We ran PBE+U on NiSnNb2O8 (nickel tin niobium oxide) (space group C2/m) (+1% biaxial strain in (001), no Poisson relaxation) and found that its m_h* (harmonic average over directions) is 1.488 m0 and its max. atomic spin moment m_s is 1.751 μB. We ran MACE-MPA-0 (machine-learned potential) on GeSn8C (space group Imm2) and found that its enthalpy of formation is 0.29 eV/atom. We ran GGA-PBEsol on NbN (space group Fm-3m) and found that its cell volume per atom is 10.4 Å3/atom. Experiment gives it a volume of 10.52 Å³/atom (diffraction). We ran MACE-MPA-0 (machine-learned potential) on AgAlMn2O6 (silver aluminum manganese oxide) (space group P4/mmm) and found that its cell volume per atom is 10.6 Å3/atom. We ran HSE on a sheet of VSeTe (remark: doubtful) and found that its electron affinity χ is 5.29 eV. When Sr2TiRuO6 (strontium titanium ruthenium oxide) (space group P4/mmm) (under biaxial strain of -1.5% in the (001) plane) is calculated with GGA-PBE, the relative change in the (001) interplanar spacing is 1.071 %. When SrSe (space group Fm-3m) is calculated with PBE+D3(BJ), the m_h* (harmonic average over directions) is 0.409 m0. When CoPt2Ni3Si6 (cobalt platinum nickel silicide) (space group P4mm) is calculated with GGA-PBEsol, the elastic stiffness c33 is 419.6 GPa, the elastic stiffness c44 is 119.0 GPa and the Poisson's ratio (Voigt–Reuss–Hill average) is 0.338.